How well do first-principles methods describe SrMg2Sb2 (P-3m1)?

Lattice constant a: calculated: GGA-PBE 4.751 Å; r²SCAN 4.724 Å; GGA-PBEsol 4.701 Å | experiment: 4.7 Å (diffraction); 4.701 Å (polycrystal, powder X-ray diffraction)